{"compound": "InGaSe2", "space_group": "P3m1", "system": "sheet, 3 layers", "method": "DFT-LDA", "remark": "doubtful", "ionization energy [eV]": 5.78}
{"compound": "WGeSi", "space_group": "Cm", "method": "r2SCAN meta-GGA", "lattice constant a [Å]": 8.628, "lattice constant b [Å]": 3.267, "lattice constant c [Å]": 12.66}
{"compound": "Lu2VAsS8", "space_group": "I-4m2", "method": "SevenNet-0 (machine-learned potential)", "bulk modulus [GPa]": 41}
{"compound": "CuAu-ordered In0.5Al0.5As", "space_group": "P-4m2", "system": "neutral As vacancy, biaxially strained by +2% in the (001) plane, supercell of 32 atoms, pure-element chemical potentials", "method": "DFT-LDA", "formation energy [eV]": 3.28}
{"compound": "ordered GaSe0.5S0.5", "space_group": "R3m", "system": "sheet, 2-layer-thick film", "method": "PBE+D3(BJ)", "mean distance to the nearest neighbour [Å]": 2.419, "height between the outermost atoms [Å]": 12.57, "mean spacing of the layers [Å]": 7.825}
{"compound": "BiSeI (010)", "space_group": "Pnma", "system": "6.3 Å slab", "experiment": "BiSeI (Pnma): smallest direct gap = 1.39 eV (film, room-temperature photoluminescence peak)", "method": "DFT (PBEsol)", "theoretical smallest direct gap [eV]": 1.389}
{"compound": "ScPb2TaO6", "space_group": "Amm2", "system": "neutral Pb vacancy, 30-atom supercell", "method": "PBE0", "theoretical gap between filled and empty levels [eV]": 2.223}
{"compound": "ScAl2Ga3As6", "space_group": "P31m", "method": "PET-MAD-S 1.6 (machine-learned potential)", "volume [Å³ per atom]": 23.9}
{"compound": "AuMg", "system": "(110) film, thickness ≈ 9 Å, Ag substituted for the outermost Au", "method": "PBE+D3(BJ)", "work function [eV]": 4.03}
{"compound": "ordered In0.5Ga0.5Se0.5Te0.5", "space_group": "R3m", "system": "sheet, 2-layer-thick film", "method": "PBE+D3(BJ)", "hole mass (harmonic mean over directions) [m_e]": 1.684}
{"compound": "PtNiGeSi (010)", "space_group": "Pmc2_1", "system": "6.0 Å slab", "method": "DFT (PBE)", "surface energy [J/m²]": 1.66}
{"compound": "Fe2Co2PtNi", "space_group": "Amm2", "method": "PET-OMat-S (machine-learned potential)", "remark": "without LO-TO splitting", "highest zone-center phonon [cm⁻¹]": 254}